{"formula": "MgZrIrAl", "sg": "F-43m", "xc": "r²SCAN", "G [GPa]": 67.5, "Young's modulus (Y) [GPa]": 176, "Poisson's ratio": 0.30, "density [g/cm^3]": 8.39, "hydrostatic bulk modulus [GPa]": 150, "elastic anisotropy index Aᵁ": 1.4}
{"formula": "HfSrSi₂O₇", "sg": "C2, #5", "xc": "r²SCAN", "G [GPa]": 68.1, "Young's modulus (Y) [GPa]": 177, "Poisson's ratio": 0.30, "density [g/cm^3]": 5.13, "hydrostatic bulk modulus [GPa]": 140, "elastic anisotropy index Aᵁ": 1.3}
{"formula": "VFrOCl₄", "sg": "C2, #5", "xc": "r2SCAN+U+rVV10", "G [GPa]": 5.8, "Young's modulus (Y) [GPa]": 15.2, "Poisson's ratio": 0.31, "density [g/cm^3]": 3.76, "hydrostatic bulk modulus [GPa]": 12.8, "elastic anisotropy index Aᵁ": 4.3}
{"formula": "BaSiAs₂", "sg": "I4̄2d, #122", "xc": "r2SCAN+rVV10", "G [GPa]": 27.3, "Young's modulus (Y) [GPa]": 69.6, "Poisson's ratio": 0.27, "density [g/cm^3]": 4.90, "hydrostatic bulk modulus [GPa]": 47.3, "elastic anisotropy index Aᵁ": 0.45}
{"formula": "C₁₂H₂₀N₁₄Ni", "sg": "P1̄, #2", "xc": "r2SCAN+rVV10", "G [GPa]": 8.7, "Young's modulus (Y) [GPa]": 22.9, "Poisson's ratio": 0.31, "density [g/cm^3]": 1.78, "hydrostatic bulk modulus [GPa]": 18.0, "elastic anisotropy index Aᵁ": 4.8}
{"formula": "GdH₃", "sg": "P6₃/mmc, #194", "xc": "r²SCAN", "G [GPa]": 56.1, "Young's modulus (Y) [GPa]": 137, "Poisson's ratio": 0.23, "density [g/cm^3]": 6.63, "hydrostatic bulk modulus [GPa]": 82.9, "elastic anisotropy index Aᵁ": 0.66, "lab value": "GdH3 (hcp, P-3c1): bulk modulus 80 GPa (pressure derivative fixed at 4, X-ray compression); GdH3 (hexagonal): density 6.57 g/cm³"}
{"formula": "YScCr2B8", "sg": "Pmc21", "xc": "r²SCAN", "G [GPa]": 213, "Young's modulus (Y) [GPa]": 477, "Poisson's ratio": 0.12, "density [g/cm^3]": 4.77, "hydrostatic bulk modulus [GPa]": 208, "elastic anisotropy index Aᵁ": 0.07}
{"formula": "ZnYGe", "sg": "P6₃/mmc, #194", "xc": "r²SCAN", "G [GPa]": 61.8, "Young's modulus (Y) [GPa]": 149, "Poisson's ratio": 0.21, "density [g/cm^3]": 6.24, "hydrostatic bulk modulus [GPa]": 83.0, "elastic anisotropy index Aᵁ": 0.28}
{"formula": "Sn₇Ir₅", "sg": "I4mm, #107", "xc": "r²SCAN", "G [GPa]": 67.9, "Young's modulus (Y) [GPa]": 178, "Poisson's ratio": 0.31, "density [g/cm^3]": 12.4, "hydrostatic bulk modulus [GPa]": 155, "elastic anisotropy index Aᵁ": 0.24}
{"formula": "Nb3WSe2S6", "sg": "Imm2", "xc": "r2SCAN+rVV10", "G [GPa]": 32.2, "Young's modulus (Y) [GPa]": 79.8, "Poisson's ratio": 0.24, "density [g/cm^3]": 5.67, "hydrostatic bulk modulus [GPa]": 36.5, "elastic anisotropy index Aᵁ": 5.3}
{"formula": "Ga₃AgPd₄La₂", "sg": "P4̄m2, #115", "xc": "r²SCAN", "G [GPa]": 10.8, "Young's modulus (Y) [GPa]": 31.2, "Poisson's ratio": 0.45, "density [g/cm^3]": 8.51, "hydrostatic bulk modulus [GPa]": 85.6, "elastic anisotropy index Aᵁ": 16}
{"formula": "PtSO₄", "sg": "P4₂/m, #84", "xc": "r²SCAN", "G [GPa]": 17.9, "Young's modulus (Y) [GPa]": 46.2, "Poisson's ratio": 0.29, "density [g/cm^3]": 5.87, "hydrostatic bulk modulus [GPa]": 28.6, "elastic anisotropy index Aᵁ": 3.1}
{"formula": "SnHf₄C₂Te", "sg": "P6̄m2, #187", "xc": "r²SCAN", "G [GPa]": 98.9, "Young's modulus (Y) [GPa]": 242, "Poisson's ratio": 0.23, "density [g/cm^3]": 11.7, "hydrostatic bulk modulus [GPa]": 147, "elastic anisotropy index Aᵁ": 0.02}
{"formula": "AuLa₄O₇", "sg": "C2/m, #12", "xc": "r²SCAN", "G [GPa]": 49.4, "Young's modulus (Y) [GPa]": 130, "Poisson's ratio": 0.32, "density [g/cm^3]": 7.53, "hydrostatic bulk modulus [GPa]": 109, "elastic anisotropy index Aᵁ": 1.7}
{"formula": "C12H10Cl2HgN4", "sg": "P-1", "xc": "r2SCAN+rVV10", "G [GPa]": 5.4, "Young's modulus (Y) [GPa]": 14.3, "Poisson's ratio": 0.33, "density [g/cm^3]": 2.43, "hydrostatic bulk modulus [GPa]": 13.9, "elastic anisotropy index Aᵁ": 4.8}
{"formula": "Ni₇Mg₃As₄", "sg": "C2/m, #12", "xc": "r²SCAN", "G [GPa]": 43.2, "Young's modulus (Y) [GPa]": 117, "Poisson's ratio": 0.35, "density [g/cm^3]": 6.77, "hydrostatic bulk modulus [GPa]": 131, "elastic anisotropy index Aᵁ": 0.17}
{"formula": "C4H5F2NO2", "sg": "P21/c", "xc": "r2SCAN+rVV10", "G [GPa]": 8.3, "Young's modulus (Y) [GPa]": 21.3, "Poisson's ratio": 0.29, "density [g/cm^3]": 1.87, "hydrostatic bulk modulus [GPa]": 16.2, "elastic anisotropy index Aᵁ": 0.62}
{"formula": "Al₇MgBa₂", "sg": "P4̄m2, #115", "xc": "r²SCAN", "G [GPa]": 38.7, "Young's modulus (Y) [GPa]": 92.8, "Poisson's ratio": 0.20, "density [g/cm^3]": 3.33, "hydrostatic bulk modulus [GPa]": 50.9, "elastic anisotropy index Aᵁ": 0.14}
{"formula": "Mo₂NbHf", "sg": "P4/mmm, #123", "xc": "r²SCAN", "G [GPa]": 40.0, "Young's modulus (Y) [GPa]": 112, "Poisson's ratio": 0.40, "density [g/cm^3]": 11.1, "hydrostatic bulk modulus [GPa]": 189, "elastic anisotropy index Aᵁ": 1.2}
{"formula": "PtPS4", "sg": "P-1", "xc": "r2SCAN+rVV10", "G [GPa]": 7.7, "Young's modulus (Y) [GPa]": 19.9, "Poisson's ratio": 0.29, "density [g/cm^3]": 4.08, "hydrostatic bulk modulus [GPa]": 13.2, "elastic anisotropy index Aᵁ": 6.3}
{"formula": "CoMgO₂", "sg": "P2₁/m, #11", "xc": "r2SCAN+U", "G [GPa]": 104, "Young's modulus (Y) [GPa]": 261, "Poisson's ratio": 0.26, "density [g/cm^3]": 5.04, "hydrostatic bulk modulus [GPa]": 179, "elastic anisotropy index Aᵁ": 0.07}
{"formula": "TiZrO₄", "sg": "P2/c, #13", "xc": "r²SCAN", "G [GPa]": 87.1, "Young's modulus (Y) [GPa]": 228, "Poisson's ratio": 0.31, "density [g/cm^3]": 5.30, "hydrostatic bulk modulus [GPa]": 186, "elastic anisotropy index Aᵁ": 0.95, "lab value": "TiZrO4 (alloy, Pbcn): Young's modulus 161 GPa (impulse excitation on ceramics of several porosities); TiZrO4 (columbite-type (alpha-PbO2), disordered cations, Pbcn): bulk modulus 144 GPa (ceramic, 300 K, high-pressure x-ray diffraction); TiZrO4 (orthorhombic, Pbcn): density 5.15 g/cm³ (theoretical density from unit cell)"}
{"formula": "Ba3HfIr2O9", "sg": "P63/mmc", "xc": "r²SCAN", "G [GPa]": 75.5, "Young's modulus (Y) [GPa]": 195, "Poisson's ratio": 0.29, "density [g/cm^3]": 8.94, "hydrostatic bulk modulus [GPa]": 155, "elastic anisotropy index Aᵁ": 0.07}
{"formula": "CoVNb", "sg": "Imma, #74", "xc": "r²SCAN", "G [GPa]": 84.3, "Young's modulus (Y) [GPa]": 222, "Poisson's ratio": 0.32, "density [g/cm^3]": 8.15, "hydrostatic bulk modulus [GPa]": 203, "elastic anisotropy index Aᵁ": 0.27}
{"formula": "Ba₂NBr", "sg": "R3̄m, #166", "xc": "r2SCAN+rVV10", "G [GPa]": 20.0, "Young's modulus (Y) [GPa]": 52.1, "Poisson's ratio": 0.31, "density [g/cm^3]": 5.32, "hydrostatic bulk modulus [GPa]": 44.4, "elastic anisotropy index Aᵁ": 1.1}
{"formula": "GaSiTe3", "sg": "P-31m", "xc": "r2SCAN+rVV10", "G [GPa]": 16.4, "Young's modulus (Y) [GPa]": 41.5, "Poisson's ratio": 0.27, "density [g/cm^3]": 5.47, "hydrostatic bulk modulus [GPa]": 24.2, "elastic anisotropy index Aᵁ": 3.2}
{"formula": "A15 GaV₃", "xc": "r²SCAN", "G [GPa]": 67.3, "Young's modulus (Y) [GPa]": 173, "Poisson's ratio": 0.29, "density [g/cm^3]": 6.62, "hydrostatic bulk modulus [GPa]": 136, "elastic anisotropy index Aᵁ": 0.01, "lab value": "density 6.64 g/cm³ (x-ray lattice parameters)"}
{"formula": "CuNaCs₂F₆", "sg": "Fm3̄m, #225", "xc": "r²SCAN", "G [GPa]": 20.8, "Young's modulus (Y) [GPa]": 53.8, "Poisson's ratio": 0.29, "density [g/cm^3]": 4.78, "hydrostatic bulk modulus [GPa]": 43.3, "elastic anisotropy index Aᵁ": 0.54}
{"formula": "In₈CoHo₂", "sg": "P4/mmm, #123", "xc": "r²SCAN", "G [GPa]": 36.2, "Young's modulus (Y) [GPa]": 92.1, "Poisson's ratio": 0.27, "density [g/cm^3]": 8.72, "hydrostatic bulk modulus [GPa]": 67.0, "elastic anisotropy index Aᵁ": 0.08}
{"formula": "Ga₄Fe₃", "sg": "C2/m, #12", "xc": "r²SCAN", "G [GPa]": 66.6, "Young's modulus (Y) [GPa]": 170, "Poisson's ratio": 0.27, "density [g/cm^3]": 7.73, "hydrostatic bulk modulus [GPa]": 124, "elastic anisotropy index Aᵁ": 0.33, "lab value": "density 7.58 g/cm³ (Ga4Fe3 type, monoclinic, direct density measurement)"}
{"formula": "Ga₅Ni₂Ca", "sg": "Immm, #71", "xc": "r²SCAN", "G [GPa]": 49.0, "Young's modulus (Y) [GPa]": 124, "Poisson's ratio": 0.26, "density [g/cm^3]": 6.40, "hydrostatic bulk modulus [GPa]": 86.3, "elastic anisotropy index Aᵁ": 0.18}
{"formula": "InP₃O₉", "sg": "Cc, #9", "xc": "r²SCAN", "G [GPa]": 35.6, "Young's modulus (Y) [GPa]": 86.3, "Poisson's ratio": 0.21, "density [g/cm^3]": 3.37, "hydrostatic bulk modulus [GPa]": 47.2, "elastic anisotropy index Aᵁ": 0.46, "lab value": "density 3.44 g/cm³ (monoclinic, calculated from lattice parameters)"}